Crystal & Symmetry & System & Functional & Remark & Result & expt. \\
\hline
ordered InP0.5Sb0.5 & R3m, #160 & neutral Sb-on-P antisite, 28-atom cell & SCAN & - & electronic DOS in a window of about ±0.4 eV centered on the Fermi energy 0.034 states/eV per atom & - \\
AlCoMo2 & F-43m, #216 & - & DFT-PBE & - & electronic DOS in a window of about ±0.4 eV centered on the Fermi energy 0.905 states/eV per atom & - \\
Al4Ni3 & R-3m, #166 & Au substituting for Ni (next to 3 Al and 9 Ni), 8.33% Au & DFT (r2SCAN) & - & electronic DOS in a window of about ±0.4 eV centered on the Fermi energy 0.520 states/eV per atom & - \\
CuCoNb & Imma, #74 & - & DFT (r2SCAN) & - & electronic DOS in a window of about ±0.4 eV centered on the Fermi energy 0.980 states/eV per atom; spin polarization around the Fermi energy 8.40 %; maximum site-projected spin moment 1.412 μ_B & - \\
TiN & I4/mmm, #139 & neutral N monovacancy, under -4.5% of biaxial strain in the (001) plane, 32-atom cell & DFT-PBEsol & - & electronic DOS in a window of about ±0.4 eV centered on the Fermi energy 0.368 states/eV per atom & - \\
A15 Mo3Al & Pm-3n & - & DFT-PBE & - & electronic DOS in a window of about ±0.4 eV centered on the Fermi energy 0.451 states/eV per atom & - \\
TiZr2HfN4 & Pmm2, #25 & Bi substituting for Zr (site 2 of 2), 25% Bi & optB88-vdW & - & electronic DOS in a window of about ±0.4 eV centered on the Fermi energy 0.398 states/eV per atom & - \\
MnPdGe & P-62m & Fe substituting for Mn, 1 in 9 & DFT-PBEsol & - & electronic DOS in a window of about ±0.4 eV centered on the Fermi energy 0.483 states/eV per atom; spin polarization around the Fermi energy -46.26 %; net spin magnetisation per cell 29.63 μ_B; maximum site-projected spin moment 3.348 μ_B & - \\
C15 Zn2Hf & - & neutral H interstitial, 24-atom cell & DFT (LDA) & doubtful: the average over energy may be far from the value at the Fermi level itself, and can even change the other way & electronic DOS in a window of about ±0.4 eV centered on the Fermi energy 0.826 states/eV per atom & - \\
Sn2CuAuNi4 & R-3m, #166 & Fe substituting for Ni (next to 1 Au, 3 Cu, 6 Ni and 4 Sn), 25% Fe & DFT (r2SCAN) & - & electronic DOS in a window of about ±0.4 eV centered on the Fermi energy 0.612 states/eV per atom; spin polarization around the Fermi energy -29.73 %; net spin magnetisation per cell 2.593 μ_B; maximum site-projected spin moment 2.626 μ_B & - \\
LiBe2 & Fd-3m, #227 & - & DFT-PBE & - & electronic DOS in a window of about ±0.4 eV centered on the Fermi energy 0.245 states/eV per atom & - \\
GaAuTe2 & P3m1, #156 & Zn substituting for Ga, 11.1% Zn & DFT (LDA) & - & electronic DOS in a window of about ±0.4 eV centered on the Fermi energy 0.299 states/eV per atom & - \\
half-Heusler SnPtMn & F-43m, #216 & - & DFT-PBEsol & - & electronic DOS in a window of about ±0.4 eV centered on the Fermi energy 0.569 states/eV per atom; spin polarization around the Fermi energy -12.21 %; maximum site-projected spin moment 3.611 μ_B & ordered moment 3.52 μB (cubic half-Heusler, for Mn, 2 K, powder neutron diffraction) \\
Ru3Rh2NiAl6 & C2/m & neutral Al vacancy (next to 2 Ni, 2 Rh and 4 Ru), 24-atom cell & AM05 & - & electronic DOS in a window of about ±0.4 eV centered on the Fermi energy 0.457 states/eV per atom & - \\
delta3-MoN & - & neutral Mo monovacancy (site 1 of 2), 32-atom cell & DFT-PBEsol & - & electronic DOS in a window of about ±0.4 eV centered on the Fermi energy 0.430 states/eV per atom & - \\
Pt4Sn4S4SbSe11 & P3m1, #156 & - & DFT (LDA) & - & electronic DOS in a window of about ±0.4 eV centered on the Fermi energy 0.304 states/eV per atom & - \\
WSiC2 & R3m, #160 & neutral C monovacancy (3-fold site), 28-atom cell & DFT (r2SCAN) & - & electronic DOS in a window of about ±0.4 eV centered on the Fermi energy 0.296 states/eV per atom & - \\
PtSe2 & - & Bi substituting for Pt in a sheet, 8.33% Bi & DFT (LDA) & - & electronic DOS in a window of about ±0.4 eV centered on the Fermi energy 0.094 states/eV per atom & - \\
fcc Ru & - & neutral Ru vacancy, 27-atom cell & RPBE & - & electronic DOS in a window of about ±0.4 eV centered on the Fermi energy 1.097 states/eV per atom & - \\
WTiBSe & P-6m2, #187 & - & DFT-PBEsol & - & electronic DOS in a window of about ±0.4 eV centered on the Fermi energy 0.436 states/eV per atom & - \\
NbTaTi2Sr4O12 & I4/mmm, #139 & - & DFT-PBE & - & electronic DOS in a window of about ±0.4 eV centered on the Fermi energy 0.204 states/eV per atom & - \\
Na3Au3Sb2 & R-3m & - & DFT-PBE & - & electronic DOS in a window of about ±0.4 eV centered on the Fermi energy 0.104 states/eV per atom & - \\
CoMn7La4Ge4 & R3m, #160 & - & DFT (LDA) & - & electronic DOS in a window of about ±0.4 eV centered on the Fermi energy 0.922 states/eV per atom; spin polarization around the Fermi energy -2.36 %; maximum site-projected spin moment 0.926 μ_B; ΔE_mix vs. R-3m LaCo2Ge and R-3m LaMn2Ge 10.10 meV atom⁻¹ & - \\
NbTa5N6 & P-6, #174 & neutral N monovacancy, 36-atom cell & DFT-PBEsol & - & electronic DOS in a window of about ±0.4 eV centered on the Fermi energy 0.194 states/eV per atom & - \\
ordered WGe0.8Si1.2 & P1, #1 & - & DFT-PBEsol & - & electronic DOS in a window of about ±0.4 eV centered on the Fermi energy 0.180 states/eV per atom & - \\
CoNi3Si8 & P4/mmm & Cu substituting for Ni (site 1 of 2), 1 in 12 & DFT-PBE & - & electronic DOS in a window of about ±0.4 eV centered on the Fermi energy 0.262 states/eV per atom & - \\
AlIn2NSb2 & P3m1, #156 & neutral In monovacancy (3-fold site), 24-atom cell & DFT-PBE & - & electronic DOS in a window of about ±0.4 eV centered on the Fermi energy 0.308 states/eV per atom & - \\
CoCu2SiS4 & I-42m, #121 & neutral Si-on-Cu antisite, 32-atom cell & DFT-PBE & not the ground state; doubtful & electronic DOS in a window of about ±0.4 eV centered on the Fermi energy 0.324 states/eV per atom & - \\
ordered Ba0.5Sr0.5Pb3 & Fm-3m, #225 & - & DFT (r2SCAN) & - & electronic DOS in a window of about ±0.4 eV centered on the Fermi energy 0.423 states/eV per atom & - \\
ZrMo2 & I41/amd & neutral Zr vacancy, under -0.8% of biaxial strain in the (001) plane, 24-atom cell & DFT-PBEsol & - & electronic DOS in a window of about ±0.4 eV centered on the Fermi energy 0.859 states/eV per atom & - \\
SnSb & P6_3/mmc, #194 & - & DFT (r2SCAN) & - & electronic DOS in a window of about ±0.4 eV centered on the Fermi energy 0.413 states/eV per atom & - \\
InZrMgC & P-6m2, #187 & neutral Zr monovacancy, 32-atom cell & DFT (r2SCAN) & - & electronic DOS in a window of about ±0.4 eV centered on the Fermi energy 0.374 states/eV per atom & - \\